1. tetragonal TiO₂ (titanium(IV) oxide) [P4₂/nmc, no. 137], using the ZrO₂ cell parameters: DFT-PBEsol (remark: without LO-TO splitting) maximum zone-center phonon frequency (no LO-TO splitting) 562 cm-1 [experimental value: unstrained TiO2 (rutile, P42/mnm): highest zone-centre phonon = 826 cm⁻¹ (Raman)]
2. B2 MgAg [Pm-3m]: DFT-PBE (remark: without LO-TO splitting) maximum zone-center phonon frequency (no LO-TO splitting) 196 cm-1